{"compound": "YMn6Sn6", "space_group": "P6/mmm", "system": "-1.2% uniaxial strain along [0001]", "method": "WC", "density of states N(E) averaged over approximately E_F ± 0.4 eV [states/eV per atom]": 0.590, "spin polarization ratio near the Fermi energy [%]": -15.18, "highest spin magnetic moment among all atomic sites [μB]": 2.320, "expt.": "unstrained YMn6Sn6 (P6/mmm): ordered moment 2.25 μB (for Mn, 2 K, neutron diffraction)"}
{"compound": "TiTaNb2Co8", "space_group": "P3m1", "method": "DFT (PBE)", "density of states N(E) averaged over approximately E_F ± 0.4 eV [states/eV per atom]": 1.420, "spin polarization ratio near the Fermi energy [%]": -6.89, "highest spin magnetic moment among all atomic sites [μB]": 0.569}
{"compound": "B₃V₃N₈", "space_group": "P6̄", "system": "uniaxially strained by -3% along [11̄00]", "method": "DFT (PBEsol)", "density of states N(E) averaged over approximately E_F ± 0.4 eV [states/eV per atom]": 0.161, "total energy per atom referenced to zero strain [meV per atom]": 5.387, "applied uniaxial stress (σ > 0 for tension) [GPa]": -5.965}
{"compound": "Co₃Ni₂Si₁₀", "space_group": "R3̄m", "method": "r2SCAN meta-GGA", "density of states N(E) averaged over approximately E_F ± 0.4 eV [states/eV per atom]": 0.211}